Simulation summary

VZr [Pm-3m, no. 221] (uniaxial strain ε = -1.2% along [001]) was studied in DFT (PBEsol) (remark: doubtful), where its density of states within about 0.4 eV of the Fermi level equals 1.212 states/eV per atom. Within DFT (PBE), PdNi$_4$Si$_{10}$ [Immm, no. 71] is found to have a density of states within about 0.4 eV of the Fermi level of 0.298 states/eV per atom. Pd$_4$GeSi [Pmn2$_1$, no. 31] was studied in LAK, where its density of states within about 0.4 eV of the Fermi level equals 0.183 states/eV per atom. HfCoNiSi2 [P4/nmm] was studied in LDA (VWN), where its density of states within about 0.4 eV of the Fermi level equals 0.561 states/eV per atom. cattierite (cobalt disulphide) was studied in DFT (r2SCAN), where its density of states within about 0.4 eV of the Fermi level equals 0.334 states/eV per atom, its spin polarisation near the Fermi level equals 91.26 % and its largest spin moment on one atom equals 0.941 μB. In the lab, CoS2 (Pa-3) shows an ordered moment of 0.9 μB (pyrite, for Co, 2 K). palladium monoselenide (PdSe) [P4$_2$/m, no. 84] (uniaxial strain ε = -1.2% along [110]) was studied in RPBE, where its density of states within about 0.4 eV of the Fermi level equals 0.208 states/eV per atom. Within PBE+D3(BJ), W$_3$MoS$_4$Te$_4$ [Pm, no. 6] (uniaxial strain ε = +2% along [010]) is found to have a density of states within about 0.4 eV of the Fermi level of 0.322 states/eV per atom, an energy relative to the unstrained cell of 3.779 meV/atom and a uniaxial stress, positive in tension of 2.752 GPa. Within DFT (PBE), LaB$_{12}$Pb [P4/mmm, no. 123] (biaxial ε$_∥$ = +2%, (001) plane) is found to have a density of states within about 0.4 eV of the Fermi level of 0.088 states/eV per atom.